Simulation summary

Compound	Symmetry	Method	Cell volume per atom [A^3/atom]	measured
InSr₃Li	#63	r2SCAN+rVV10	38.2	-
NaDyCl4	P-1	r2SCAN+rVV10	24.3	-
SnHfO₄	#65	r2SCAN+rVV10	12.3	-
NaCl-type ScAs	-	r2SCAN	20.5	volume 20.39 Å³/atom (diffraction)
WSn₃O₆	#15	r2SCAN+rVV10	16.1	-
LTT CoLa₂O₄	-	r2SCAN	13.8	CoLa2O4 (Cmce): volume 13.50 Å³/atom (diffraction)
Sc3SbTe2	Immm	r2SCAN	25.5	-
Sr₂CuP₂O₈	#12	r2SCAN+U	14.2	-